Calculated properties

| formula | space group | system | functional | result | measured |
|---|---|---|---|---|---|
| NiRuAl2 | P4/mmm | - | PBE | Debye characteristic temperature from elastic data 539.3 K | - |
| LuRu$_2$Si$_2$ | I4/mmm, #139 | - | r²SCAN | ρλ along the c-axis 10.01 10⁻¹⁶ Ω m² | - |
| HT-lithium cobaltate | - | (10-10) biaxial strain, ε = -2% | PBEsol | lowest zone-center optical phonon frequency (negative if imaginary) 252.8 cm-1; average lattice thermal conductivity at 300 K 34.16 W m-1 K-1; basal-plane (⊥ c) lattice thermal conductivity at T = 300 K 46.66 W m-1 K-1; directionally averaged lattice thermal conductivity at 300 K without isotope scattering 34.90 W m-1 K-1 | unstrained LiCoO2 (R-3m): thermal conductivity = 4 W/(m K) (polycrystal, 280 K, steady-state) |
| magnesium germanium nitride | P3m1, #156 | (0001) biaxial strain, ε = +1.5% | PET-OMAD-S (machine-learned potential) | mean atomic volume 12 Å³/atom | - |